According to DFT (r2SCAN), ordered Mg<sub>0.25</sub>Cd<sub>0.75</sub>F<sub>2</sub> [Immm] has a calculated electronic band gap of 4.16 eV.

At the DD-r²SCANH level, CdSnO3 [Pnma] shows a calculated electronic band gap of 3.40 eV. Experiment gives CdSnO3 (Pnma) a band gap of 3.0 eV (powder).

At the hybrid DFT (HSE06) level, the Ni-Cu-Bi compound NiCuBi<sub>2</sub> [P-3m1] shows a calculated electronic band gap of 0.00 eV.

At the DD-PBE0+SOC level, BBaO<sub>3</sub> [P1] shows a calculated electronic band gap of 7.16 eV.

According to mBEEF, stishovite (O<sub>2</sub>Si) [P4<sub>2</sub>/mnm] (-3% axial strain along [100] at fixed cross-section) has a calculated electronic band gap of 7.07 eV. When unstrained O2Si (P42/mnm) is measured, the optical gap is 8.75 eV (single crystal, 290 K, optical absorption threshold).

At the BEEF-vdW level, TaCo2Al [Fm-3m] shows a calculated electronic band gap of 0.00 eV.

At the mBJ level, γ-Si3N4 [Fd-3m] (+3% biaxial strain in the (111) plane, other dimensions held) shows a calculated electronic band gap of 4.12 eV. When unstrained Si3N4 (γ, spinel, Fd-3m) is measured, the band gap is 5.05 eV.

At the HISS level, Ga7P3Bi2Sb2 [R3m] shows a calculated electronic band gap of 0.00 eV.

At the hybrid DFT (HSE06) level, the Y-Pt-Cu compound YPt<sub>2</sub>Cu<sub>3</sub> [Imm2] shows a calculated electronic band gap of 0.00 eV.

At the DFT (PBEsol) level, CN [Pnnm] ((010) plane strained biaxially by +2.4%, remaining dimensions unchanged) shows a calculated electronic band gap of 3.60 eV.

According to DFT (r2SCAN), the Ti-Au-Sn compound TiAu<sub>2</sub>Sn [P4/mmm] has a calculated electronic band gap of 0.00 eV.

At the B1WC level, cinnabar CdTe shows a calculated electronic band gap of 0.99 eV. Measurements on CdTe (F-43m) find a band gap of 1.4 eV (298 K, direct).

According to DFT-LDA, the Ti-Cd-In compound Ti<sub>10</sub>CdIn [C2/m] (-3% axial strain along [100] at fixed cross-section) has a calculated electronic band gap of 0.00 eV.

According to hybrid DFT (HSE06), GeMoO<sub>8</sub>Y<sub>2</sub> [I-4] has a calculated electronic band gap of 4.03 eV.

According to hybrid DFT (HSE06), zirconium nitride (ZrN) [P-62m] ((0001) biaxial strain, ε = +1.2%) has a calculated electronic band gap of 0.00 eV. As measured, unstrained ZrN (NaCl type, Fm-3m) has a band gap of 0 eV (a metal, no gap).

At the DFT (r2SCAN) level, lutetium copper oxide (LuCuO<sub>2</sub>) [P6<sub>3</sub>/mmc] shows a calculated electronic band gap of 2.76 eV.